First-principles data

ordered Mn3Si0.5Ge1.5 in R3m was studied in DFT-PBEsol, where its volume equals 12.8 Å³ per atom. Within rVV10, OsO2Cl2 in I4/mmm is found to have a volume of 19.2 Å³ per atom. Within DFT-r2SCAN, InAl4N5 in I4/m is found to have a volume of 9.2 Å³ per atom. Within DFT-PBEsol, Ba2SrReO6 in I4/m is found to have a volume of 15.3 Å³ per atom. Ca3IrSn3 in C2/m was studied in PET-MAD-S 1.6 (machine-learned potential), where its volume equals 26.8 Å³ per atom. layered perovskite dipotassium tetrafluorozincate was studied in PET-MAD-S 1.6 (machine-learned potential), where its volume equals 15.3 Å³ per atom. As measured, K2ZnF4 (I4/mmm) has a volume of 15.42 Å³/atom (diffraction). Within vdW-DF3-opt2, Zr4Ti2NbBi in Amm2 is found to have a volume of 20.7 Å³ per atom. Within DFT-PBEsol, La2TiZnBi2O2 in P-4m2 is found to have a volume of 21.6 Å³ per atom. Within GFN1-xTB (tight binding), PtCu6 in P-1 is found to have a volume of 14.4 Å³ per atom. Within DFT-PBEsol, Cs4AgAuBi2 in C2/m is found to have a volume of 42.1 Å³ per atom. lithium hexachlorohafnate in R-3 was studied in r²SCAN+D3(BJ), where its volume equals 22.2 Å³ per atom. InGe in P4/mmm was studied in PET-MAD-S 1.6 (machine-learned potential), where its volume equals 22.0 Å³ per atom. Pt3AgAuCu2 in P1 was studied in DFT-r2SCAN, where its volume equals 14.8 Å³ per atom. Sc2HfIr2 in P-3m1 was studied in DFT-PBEsol, where its volume equals 19.3 Å³ per atom. Within SevenNet-0 (machine-learned potential), ordered Pt3Al0.5In0.5 in Fm-3m is found to have a volume of 15.9 Å³ per atom. CdZnTe2 in Pmc21 was studied in DFT-PBEsol, where its volume equals 31.0 Å³ per atom. Mo3VTe2Se6 in Pm was studied in rev-vdW-DF2, where its volume equals 21.3 Å³ per atom. Within PET-OMAD-S (machine-learned potential), In4Al2P3SbAs2 in R3 is found to have a volume of 25.8 Å³ per atom. VZnHgGa in Pmmm was studied in BEEF-vdW, where its volume equals 16.5 Å³ per atom. Within B1WC, Mg3HgSe2Te2 in Amm2 is found to have a volume of 29.7 Å³ per atom. ordered Zr0.5Ti0.5Fe2Zn20 in F-43m was studied in DFT-PBEsol, where its volume equals 13.8 Å³ per atom. Within BEEF-vdW, ZnTe in Pmmn is found to have a volume of 32.7 Å³ per atom. When ZnTe (F-43m) is measured, the volume is 28.08 Å³/atom (diffraction). Within DFT-PBEsol, HfPtGe in P-62m is found to have a volume of 16.7 Å³ per atom. Zr3ScFeCo3 in C2/c was studied in MACE-MPA-0 (machine-learned potential), where its volume equals 16.0 Å³ per atom.